{"compound": "HgZn3S2Se2", "space_group": "Pm", "system": "+1% uniaxial strain along [100]", "method": "Stillinger-Weber (force field)", "remark": "without LO-TO splitting", "top zone-centre optical mode [cm⁻¹]": 436}
{"compound": "SnPbSi2S6", "space_group": "P312", "method": "rVV10", "remark": "without LO-TO splitting", "top zone-centre optical mode [cm⁻¹]": 520}
{"compound": "copper germanide (Cu3Ge)", "space_group": "Pm-3m, No. 221", "method": "PBEsol", "remark": "without LO-TO splitting", "top zone-centre optical mode [cm⁻¹]": 227}
{"compound": "AlMg", "space_group": "P4/mmm, No. 123", "method": "MACE-MPA-0 (machine-learned potential)", "remark": "without LO-TO splitting", "top zone-centre optical mode [cm⁻¹]": 258}
{"compound": "YCaAgF6", "space_group": "P3, No. 143", "method": "PBEsol", "remark": "without LO-TO splitting", "top zone-centre optical mode [cm⁻¹]": 409}
{"compound": "Sr6S5Se", "space_group": "C2/m, No. 12", "system": "(001)-plane biaxial strain: +1.5%", "method": "r²SCAN", "remark": "without LO-TO splitting", "top zone-centre optical mode [cm⁻¹]": 234}
{"compound": "In2BNAs2", "space_group": "Cm, No. 8", "method": "PET-OMat-S (machine-learned potential)", "remark": "without LO-TO splitting", "top zone-centre optical mode [cm⁻¹]": 939}
{"compound": "In4AsPSb2", "space_group": "I-4", "system": "+2% uniaxial strain along [001]", "method": "PBEsol", "remark": "without LO-TO splitting", "top zone-centre optical mode [cm⁻¹]": 297}
{"compound": "ZnS", "space_group": "P3m1", "system": "-1.5% biaxial strain in the (10-10) plane, other dimensions held", "method": "PET-OMAD-S+D3(BJ) (machine-learned potential)", "remark": "without LO-TO splitting", "top zone-centre optical mode [cm⁻¹]": 369, "lab value": "unstrained ZnS (F-43m): highest zone-centre phonon 278 cm⁻¹ (at 16 K, by Raman scattering)"}
{"compound": "Zn4ScY", "space_group": "C2/m, No. 12", "method": "PET-OMat-S (machine-learned potential)", "remark": "without LO-TO splitting", "top zone-centre optical mode [cm⁻¹]": 207}
{"compound": "NiAuTe2", "space_group": "R-3m, No. 166", "method": "SevenNet-l3i5 (machine-learned potential)", "remark": "without LO-TO splitting", "top zone-centre optical mode [cm⁻¹]": 138}
{"compound": "AuTi3", "space_group": "P4/mmm, No. 123", "system": "(001)-plane biaxial strain: +1%", "method": "PET-OMAD-S (machine-learned potential)", "remark": "without LO-TO splitting", "top zone-centre optical mode [cm⁻¹]": 268}
{"compound": "Os2O5", "space_group": "C2/m, No. 12", "method": "PET-OMat-S (machine-learned potential)", "remark": "without LO-TO splitting", "top zone-centre optical mode [cm⁻¹]": 848}
{"compound": "CaNaP", "space_group": "P4/nmm, No. 129", "method": "PET-MAD-S 1.6 (machine-learned potential)", "remark": "without LO-TO splitting", "top zone-centre optical mode [cm⁻¹]": 259}
{"compound": "CuInAsO4", "space_group": "I-4, No. 82", "system": "in the unit cell of AgCuAsO4", "method": "MACE-MPA-0 (machine-learned potential)", "remark": "without LO-TO splitting", "top zone-centre optical mode [cm⁻¹]": 718}
{"compound": "InBa3O", "space_group": "Pm-3m, No. 221", "method": "PBEsol", "remark": "without LO-TO splitting", "top zone-centre optical mode [cm⁻¹]": 145}
{"compound": "PtRbCsH2", "space_group": "R3m, No. 160", "method": "SevenNet-l3i5 (machine-learned potential)", "remark": "doubtful: it relaxed to a cell whose proportions differ from the given one's by over 8%; without LO-TO splitting", "top zone-centre optical mode [cm⁻¹]": 2604}
{"compound": "FeV2", "space_group": "P-3m1, No. 164", "system": "2.5 GPa", "method": "HSE06", "remark": "without LO-TO splitting", "top zone-centre optical mode [cm⁻¹]": 332}
{"compound": "AgRhMg4", "space_group": "P4/mmm, No. 123", "system": "3 GPa", "method": "PBEsol", "remark": "without LO-TO splitting", "top zone-centre optical mode [cm⁻¹]": 353}
{"compound": "SnAuPd4", "space_group": "C2/m, No. 12", "system": "+1.5% strain along the [001] axis, no transverse cell relaxation", "method": "SevenNet-0 (machine-learned potential)", "remark": "without LO-TO splitting", "top zone-centre optical mode [cm⁻¹]": 152}
{"compound": "aluminum vanadate (AlVO4)", "space_group": "F-43m, No. 216", "system": "(001)-plane biaxial strain: +2%, cell clamped out of plane", "method": "r²SCAN", "remark": "without LO-TO splitting", "top zone-centre optical mode [cm⁻¹]": 999}
{"compound": "ordered InSe0.75S0.25", "space_group": "R3m, No. 160", "system": "-1% uniaxial strain parallel to [11-20]", "method": "HSE06+D3(BJ)", "remark": "without LO-TO splitting", "top zone-centre optical mode [cm⁻¹]": 280}
{"compound": "Co2MnMg", "space_group": "P4/mmm, No. 123", "method": "HSE03", "remark": "doubtful: it relaxed to a cell whose proportions differ from the given one's by over 8%; without LO-TO splitting", "top zone-centre optical mode [cm⁻¹]": 246}
{"compound": "YSc2AlN4", "space_group": "R-3m", "system": "+0.8% biaxial strain in the (10-10) plane", "method": "PBEsol", "remark": "without LO-TO splitting", "top zone-centre optical mode [cm⁻¹]": 658}
{"compound": "BiMo3", "space_group": "Pm-3n, No. 223", "method": "r²SCAN", "remark": "without LO-TO splitting", "top zone-centre optical mode [cm⁻¹]": 212}
{"compound": "Pd2LaMgGe", "space_group": "I-4m2, No. 119", "method": "PBEsol", "remark": "without LO-TO splitting", "top zone-centre optical mode [cm⁻¹]": 278}
{"compound": "In2Ni3W", "space_group": "P4/mmm, No. 123", "method": "HSE06", "remark": "without LO-TO splitting", "top zone-centre optical mode [cm⁻¹]": 216}
{"compound": "Nb3HfC2P2", "space_group": "P3m1, No. 156", "method": "PET-MAD-S 1.6 (machine-learned potential)", "remark": "without LO-TO splitting", "top zone-centre optical mode [cm⁻¹]": 561}
{"compound": "In2MnCdF6", "space_group": "Fm-3m", "method": "MACE-MPA-0 (machine-learned potential)", "remark": "not the ground state; without LO-TO splitting", "top zone-centre optical mode [cm⁻¹]": 436}
{"compound": "Sn2AgMgSr", "space_group": "I-4m2, No. 119", "system": "+3% uniaxial strain parallel to [001]", "method": "SevenNet-l3i5 (machine-learned potential)", "remark": "without LO-TO splitting", "top zone-centre optical mode [cm⁻¹]": 199}
{"compound": "NbV", "space_group": "Fd-3m, No. 227", "method": "PBEsol", "remark": "without LO-TO splitting", "top zone-centre optical mode [cm⁻¹]": 241}
{"compound": "AlGa2In3As6", "space_group": "P-4m2, No. 115", "method": "PET-OMat-S (machine-learned potential)", "remark": "without LO-TO splitting", "top zone-centre optical mode [cm⁻¹]": 343}